First-principles data

DFT-HSE06 run on SrLaTeSe in No. 160, (112̄0) surface, 4.4 Å film finished: work function = 2.4 eV
r2SCAN+rVV10 run on W₃MoSe₄Te₄ in No. 187, neutral point defect V_Se (next to 3 Mo), 48-atom cell, from the pure elements finished: formation energy = 3.6 eV
SCAN+rVV10 run on titanium tungsten oxide (TiWO₃) in No. 12, (100) surface, 10.4 Å film (remark: doubtful: it includes the strain energy of another functional's geometry) finished: surface energy = 1.5 J/m²
DFT-r2SCAN run on bismuth oxyselenide (Bi₂O₂Se) in No. 139, point defect Zn_Bi, 1 in 10 (remark: doubtful) finished: theoretical widest gap near the Fermi level = 1.018 eV
DFT-PBEsol run on Ti₂Mo₆CN₃ in No. 5, neutral point defect V_Mo (next to 3 N), 36-atom cell finished: density of states within about 0.4 eV of the Fermi level = 0.529 states/eV per atom
HISS+SOC run on intermetallic LaY₄Ag in No. 123, (110) surface, 10.1 Å film finished: work function = 2.8 eV
r2SCAN+SOC run on intermetallic MgSc₂Hf in No. 123 finished: theoretical band gap = 0.0 eV
mBJ run on copper metasilicate (CuSiO₃) in No. 51 (remark: not the ground state) finished: largest spin moment on one atom = 0.792 μB
r2SCAN+rVV10 run on lead iron tantalate (Pb₂FeTaO₆) in No. 87, (100) surface, 11.2 Å film (remark: not the ground state) finished: ionization energy = 5.5 eV
DFT-HSE06 run on titanium tin carbide (Ti₃SnC) in No. 12, point defect Ta_Ti (site 2 of 2), 1 in 18 finished: density of states within about 0.4 eV of the Fermi level = 0.539 states/eV per atom
r2SCAN+D3(BJ)-ATM run on LiBeN in P21/c finished: formation energy = -1.0 eV per atom
DFT-HSE06 run on rock-salt indium phosphide in No. 225, point defect Sn_P, 1 in 27 (remark: doubtful: it includes the strain energy of another functional's geometry) finished: substitution energy = 0.5 eV
HISS run on intermetallic Rh₃Ni₄, (001) thin film, about 12 Å thick ({100} on the underlying cubic axes) finished: density of states within about 0.2 eV of the Fermi level = 0.367 states/eV per atom, spin polarisation near the Fermi level = -34.17 %, largest spin moment on one atom = 1.234 μB
MACE-MPA-0 (machine-learned potential) run on MgRhCoSi in F-43m, (110) surface, 8.2 Å film finished: surface energy = 1.3 J/m²
HISS+SOC run on magnesium bismuth oxide (MgBiO₃) in No. 148, (112̄0) surface, 11.1 Å film finished: electron affinity = 4.3 eV
DFT-PBEsol run on intermetallic SrLa₇ in No. 71, (010) surface, 11.4 Å film finished: surface energy = 0.8 J/m²
DFT-HSE06 run on intermetallic SrPd₂Ga in No. 194 finished: theoretical band gap = 0.0 eV
r2SCAN+SOC run on silver antimony sulfide (AgSbS₂) in No. 62 finished: theoretical smallest direct gap = 1.454 eV; vs experiment: AgSbS2 (miargyrite, monoclinic, Cc): band gap = 1.72 eV (powder, diffuse reflectance spectroscopy)
DFT-PBEsol run on Gd2NCl3 in Pbcn, neutral Cl vacancy (4-fold site), 24-atom cell, from the pure elements finished: formation energy = 3.9 eV
HSE06+D3(BJ) run on GaSH in No. 1, point defect Cd_Ga (site 2 of 2), 1 in 8 finished: theoretical widest gap near the Fermi level = 1.613 eV, theoretical gap between filled and empty levels = 0.596 eV, net spin moment of the cell = 1 μB, largest spin moment on one atom = 0.115 μB
DFT-PBEsol run on Li₃TaNb₂Co₃Al₃ in No. 44 finished: bulk modulus = 158 GPa
r2SCAN+D4 run on silicon arsenide (SiAs), neutral point defect V_Si (site 3 of 3) in a sheet, 36-atom cell finished: ionization energy = 5.3 eV
DFT-HSE06 run on L12-ordered CrPt₃ finished: magnetic moment = 0.7 μB per atom; vs experiment: saturation moment per atom = 0.545 μB (Cu3Au type, 0 K, ordered state)
HISS run on intermetallic Ru₃Rh in No. 187 finished: density of states within about 0.4 eV of the Fermi level = 0.646 states/eV per atom